Computed values

HgRbCs₂F₅ (Immm); r2SCAN meta-GGA; volume 22.9 Å³ per atom
CuSeS (P2₁3); r2SCAN meta-GGA; volume 17.7 Å³ per atom
HoLaK₂S₄ (P2/m); r²SCAN+rVV10; volume 26.9 Å³ per atom
LaNiZn2Al (Imm2); r2SCAN meta-GGA; volume 18.5 Å³ per atom
NiIrZn (I4mm); r2SCAN meta-GGA; volume 12.8 Å³ per atom
ZnCo₁₄Fe (Amm2); r2SCAN meta-GGA; volume 10.9 Å³ per atom
Zn₃Ag₂Pt (Cmmm); r2SCAN meta-GGA; volume 15.1 Å³ per atom
IrCaF₆ (C2/m); r2SCAN meta-GGA; volume 16.6 Å³ per atom
Ir₈Rh₂Ni (C2/m); r2SCAN meta-GGA; volume 13.8 Å³ per atom
C₆H₄ClN₃ (Fdd2); r²SCAN+rVV10; volume 11.1 Å³ per atom; vs experiment: volume = 11.94 Å³/atom (293 K, diffraction)
Au₄AgCa₃ (P4/mmm); r2SCAN meta-GGA; volume 21.9 Å³ per atom
Ti3NbGa2N2 (P3m1); r2SCAN meta-GGA; volume 13.2 Å³ per atom
C₁₂H₁₄N₂ (P2₁); r²SCAN+rVV10; volume 8.8 Å³ per atom
NpOF (Pmmn); r2SCAN meta-GGA; volume 15.4 Å³ per atom
RhNi₄Sc (F4̄3m); r2SCAN meta-GGA; volume 12.5 Å³ per atom
Mg₁₉Sr₅Si₁₂ (P6̄2m); r2SCAN meta-GGA; volume 22.2 Å³ per atom
ordered Sr₁.₅Ca₀.₅NiWO₆ (P1); r²SCAN+U; volume 12.1 Å³ per atom
Cr₃Co₃Sb₂O₁₆ (P1); r²SCAN+U; volume 10.7 Å³ per atom
C₂₀H₁₅BrO₃S (P2₁); r²SCAN+rVV10; volume 10.3 Å³ per atom
SnGa₂Sc₈ (C2/m); r2SCAN meta-GGA; volume 21.9 Å³ per atom
ordered Cs₀.₅K₀.₅SnSb (P3m1); r²SCAN+rVV10; volume 38.3 Å³ per atom
Y3Mg3Ag2Au (P-62m); r2SCAN meta-GGA; volume 23.2 Å³ per atom
Li2PuCl6 (P42/mnm); r2SCAN meta-GGA; volume 24.2 Å³ per atom
V10Ga6C (P-31m); r2SCAN meta-GGA; volume 13.3 Å³ per atom
argyrodite Ag₈GeS₆; r2SCAN meta-GGA; volume 20.1 Å³ per atom; vs experiment: volume = 19.99 Å³/atom (diffraction)
Na2MnAuBr6 (P1); r²SCAN+U+rVV10; volume 27.7 Å³ per atom
YbCs₂Br₄ (I4/mmm); r²SCAN+rVV10; volume 40.2 Å³ per atom
Cs2PbCu2Cl6 (C2/m); r²SCAN+rVV10; volume 29.9 Å³ per atom
AuAgMg₄ (C2/m); r2SCAN meta-GGA; volume 19.0 Å³ per atom
Np₂N (P3̄m1); r2SCAN meta-GGA; volume 14.4 Å³ per atom
Fr₃ICl₂ (P3̄m1); r²SCAN+rVV10; volume 48.7 Å³ per atom
Ga₃AgMg₆ (P2₁/m); r2SCAN meta-GGA; volume 19.1 Å³ per atom